HfSe in F-43m by MS-PBEl → volume 26.2 Å³/atom
alpha-TiPt, +1.5% uniaxial strain along [001] by PET-OMat-S (machine-learned potential) → volume 15.8 Å³/atom; vs experiment: unstrained TiPt (Pm-3m): volume 16.26 Å³/atom (diffraction)
Cu2In in Cmcm, +0.5% biaxial strain in the (001) plane by DFT (r2SCAN) → volume 15.0 Å³/atom
MgHg4Se2Te3 in I-4m2 by PET-MAD-S 1.6 (machine-learned potential) → volume 32.8 Å³/atom